Computed values

OFR2 predicts that ZrIn<sub>2</sub> in Fddd, no. 70 has a theoretical bandgap energy of 0.0 eV. GW (G0W0 from HSE06) gives KInC<sub>2</sub>O<sub>6</sub> in R-3, no. 148 (+1.6% biaxial strain parallel to (0001)) a theoretical bandgap energy of 7.0 eV. hybrid DFT (HSE06) predicts that SrCa3Ag6Ga2 in R3m has a theoretical bandgap energy of 0.0 eV. hybrid DFT (HSE06) predicts that ordered Si<sub>0.5</sub>Sn<sub>0.5</sub> in P3m1, no. 156 (ε<sub>biax</sub> = +2.4% in the (10-10) plane, all other strains zero) has a theoretical bandgap energy of 0.0 eV. hybrid DFT (HSE06) predicts that Ga<sub>3</sub>GeCN<sub>3</sub> in Pm, no. 6 (at 3 gigapascals) has a theoretical bandgap energy of 3.4 eV. Experimentally, TiSi2 (Fddd) has a band gap of 0 eV (a metal, no gap). HISS gives hexagonal C40 titanium disilicide a theoretical bandgap energy of 0.0 eV. In the lab, Sr2VO4 (I4/mmm) shows a band gap of 0.2 eV (film, optical conductivity). optB88-vdW predicts that α-Sr2VO4 in I4/mmm (+1% biaxial strain in the (001) plane) has a theoretical bandgap energy of 0.0 eV. HSE03 gives CaLu<sub>2</sub>S<sub>3</sub> in P-3m1, no. 164 a theoretical bandgap energy of 0.0 eV. hybrid DFT (HSE06) predicts that K<sub>2</sub>OsZnC<sub>6</sub>N<sub>6</sub> in Fm-3m, no. 225 has a theoretical bandgap energy of 4.5 eV. rMS-RPBEl gives HgGaAlTe<sub>4</sub> in I-4, no. 82 a theoretical bandgap energy of 1.3 eV. hybrid DFT (HSE06) predicts that Mn<sub>4</sub>C<sub>5</sub> in I4/m, no. 87 has a theoretical bandgap energy of 0.0 eV. DFT (PBEsol) predicts that FePdNi in I4mm has a theoretical bandgap energy of 0.0 eV.